When cubic Se1 Te3 Zn4 in P-43m is calculated with PET-MAD-S 1.6 (machine-learned potential), the volume per atom is 27.0 Å3/atom.
When the (11-20) surface plane of rhombohedral Al1 Ga1 Sb2 in R3m (11.0 Å film) is calculated with PBE0@PBE, the IP is 5.31 eV.
In the lab, bulk CrAs (Pnma) shows a band gap of 0 eV (a metal, no gap). When the (010) surface plane of orthorhombic chromium monoarsenide in Pnma (7.2 Å film) is calculated with GGA-PBE, the calculated band gap is 0.00 eV.
We ran SevenNet-0 (machine-learned potential) on silicon substituting for phosphorus in tetragonal Al4 As2 P1 Sb1 in P-42m (1 in 8) and found that its ΔE_sub is 1.50 eV.
When tetragonal Hf1 N4 Ti1 Zr2 in P4/mmm is calculated with GGA-PBEsol, the calculated band gap is 0.00 eV.
When Zn2SiGeP4 in I-4 is calculated with PBE0, the calculated band gap is 2.52 eV.
When Al3Ge in P63/mmc is calculated with TPSS, the electronic DOS in a window of about ±0.4 eV centered on the Fermi energy is 0.442 states/eV per atom.
We ran GGA-PBEsol on a (001) film of CsCl (about 14 Å thick, with Tl for the outermost Cs) and found that its calculated minimum vertical band gap is 3.382 eV.
We ran GGA-PBEsol on tetragonal Al8 Cu2 Ir1 Pt1 in P422 (remark: doubtful: it includes the strain energy of another functional's geometry) and found that its enthalpy of mixing ΔH_mix from the I422 end members PtCuAl4 and IrCuAl4 is -0.245 meV atom⁻¹.
We ran GGA-PBEsol on a film, in (001) orientation, of Ag2 Al2 Cu1 (about 9 Å thick ({110} on the underlying tetragonal axes), with Au for the outermost Ag) and found that its electronic DOS in a window of about ±0.2 eV centered on the Fermi energy is 0.325 states/eV per atom.
We ran GGA-PBEsol on the (110) surface plane of chalcopyrite CGSe (8.0 Å film) and found that its IP is 5.20 eV.
We ran PBE0@PBE on matlockite-type BaFCl in P4/nmm and found that its calculated band gap is 7.65 eV.